First-principles data

In experiments on bulk Si (diamond, Fd-3m), the smallest direct gap is 3.4 eV (approximate). At the PBE level, a Si-I(111) slab (9.4 Å thick hydrogen-passivated film) shows a computed smallest direct gap of 1.742 eV.

At the HSE06@PBE level, a 2D sheet of MoW2S4Se2 (space group Cm, no. 8) (1L) shows a computed smallest direct gap of 2.166 eV.

Experiment gives Bi2S3 (Pnma) a smallest direct gap of 1.7 eV (electrodeposited film). At the rev-vdW-DF2 level, a 2D sheet of Bi2S3 (space group R-3m, no. 166) (number of layers: 2) shows a computed smallest direct gap of 0.730 eV.

Experiment gives bulk LaCuOTe (P4/nmm) a band gap of 2.4 eV (powder, optical measurement). At the PBE level, the (100) surface of LaCuOTe (space group P4/nmm) (4.2 Å film) shows a computed smallest direct gap of 0.915 eV.

According to PBE, AgCuCl2 (space group P3m1) has a computed smallest direct gap of 0.328 eV.

At the PBE level, PbMgO2 (space group P4mm, no. 99) shows a computed smallest direct gap of 2.370 eV.

Experiment gives NbLiO3 (R3c) a smallest direct gap of 4.0 eV (single crystal, 298 K, direct transition). According to PBEsol, trigonal NbLiO3 has a computed smallest direct gap of 3.513 eV.

At the SCAN level, a film, in (11-20) orientation, of ZnCdS2 (roughly 8 angstroms thick, using the ordered phase's crystallographic axes) shows a computed smallest direct gap of 2.619 eV.

According to HSE06@PBE, a GeSiO4(100) slab (space group Cmmm, no. 65) (thickness t = 9.1 Å) has a computed smallest direct gap of 4.524 eV.

Experiment gives bulk LiCl (NaCl structure, Fm-3m) a band gap of 9.4 eV. According to HSE06@PBE, a rock-salt LiCl(110) slab (thickness t = 20.0 Å) has a computed smallest direct gap of 6.431 eV.

According to PBE+D3(BJ), GaAl2As3 (space group Imm2) has a computed smallest direct gap of 1.168 eV.

Measurements on bulk CdS (wurtzite, P63mc) find a band gap of 2.42 eV (at Γ). According to HSE06@PBE, a (11-20) slab of greenockite (CdS) (thickness t = 6.2 Å) has a computed smallest direct gap of 2.976 eV.

According to LDA, an YLaO3(11-20) slab (space group P-3m1, no. 164) (thickness t = 3.8 Å) has a computed smallest direct gap of 2.913 eV.

Experiment gives bulk Hf2SSe3 (alloy, P-3m1) a band gap of 1.35 eV (300 K, optical absorption edge). According to r2SCAN+rVV10, a 2D sheet of Hf2SSe3 (space group Pm, no. 6) (1L) has a computed smallest direct gap of 1.072 eV.

According to r2SCAN+D3(BJ), a SnGeSiN4(010) slab (space group P21/m, no. 11) (thickness t = 7.8 Å) has a computed smallest direct gap of 0.480 eV.

According to HSE06@PBE, SnPbO2 (space group P4mm, no. 99) has a computed smallest direct gap of 2.496 eV.

According to HSE06@PBE, a Mg2PCl(11-20) slab (space group P3m1, no. 156) (thickness t = 7.9 Å) has a computed smallest direct gap of 2.292 eV.

At the HSE06@PBE level, BiSbI6 (space group P312, no. 149) shows a computed smallest direct gap of 2.503 eV.

At the PBE0@PBE level, a film, in (110) orientation, of InN (≈11 Å thick, In → Ga substitution at the outermost In sites) shows a computed smallest direct gap of 1.459 eV.

At the optB88-vdW level, TiGe2O6 (space group C2, no. 5) shows a computed smallest direct gap of 4.037 eV.

At the HSE06 level, a Ga2In2P3As(11-20) slab (space group R3m, no. 160) (thickness t = 8.2 Å) shows a computed smallest direct gap of 2.027 eV.

According to HSE06@PBE, a Zn2BeS2Se(11-20) slab (space group P3m1, no. 156) (thickness t = 7.5 Å) has a computed smallest direct gap of 3.673 eV.

In experiments on bulk ZnP2 (P21/c), the band gap is 1.6 eV (a direct gap, at an unstated temperature, from exciton absorption spectra). According to GLLB-SC, a beta-ZnP2(001) slab (space group P21/c, no. 14) (thickness t = 3.7 Å) has a computed smallest direct gap of 1.580 eV.

According to HSE03, a CdPbSSe(11-20) slab (space group R3m, no. 160) (thickness t = 8.2 Å) has a computed smallest direct gap of 2.146 eV.

At the HSE06 level, a 2D sheet of Si3H (Br substituted for the outermost H atoms) shows a computed smallest direct gap of 2.221 eV.

According to HSE06@PBE, a ZnCdO2(010) slab (space group Pmc21, no. 26) (thickness t = 18.2 Å) has a computed smallest direct gap of 1.454 eV.

In experiments on GaTe0.5Se0.5 (alloy, monoclinic, C2/m), the band gap is 1.8 eV (nanostructure, photoluminescence). According to r2SCAN+D3(BJ), a sheet of Ga2TeSe (space group P3m1) (4 layers) has a computed smallest direct gap of 0.655 eV.

At the PBEsol level, a GaAlPAs(010) slab (space group Pmc21, no. 26) (thickness t = 6.8 Å) shows a computed smallest direct gap of 1.279 eV.

According to HSE06, an AlGaScN3(010) slab (space group Imm2, no. 44) (thickness t = 8.8 Å) has a computed smallest direct gap of 3.189 eV.

As measured, bulk CuGaO2 (Pna21) has a band gap of 1.47 eV (powder, diffuse reflectance absorption edge). At the B3LYP+D4 level, the (10-10) surface of 2H-CuGaO2 (space group P63/mmc) (5.1 Å film) shows a computed smallest direct gap of 3.423 eV.

In the lab, BP (F-43m) shows a smallest direct gap of 4.25 eV (film, photo- and electroreflectance). At the HSE06@PBE level, a wurtzite BP(11-20) slab (space group P63mc, no. 186) (thickness t = 4.8 Å) shows a computed smallest direct gap of 1.559 eV.

According to LDA, MgC2 (space group I4/mmm, no. 139) has a computed smallest direct gap of 3.436 eV.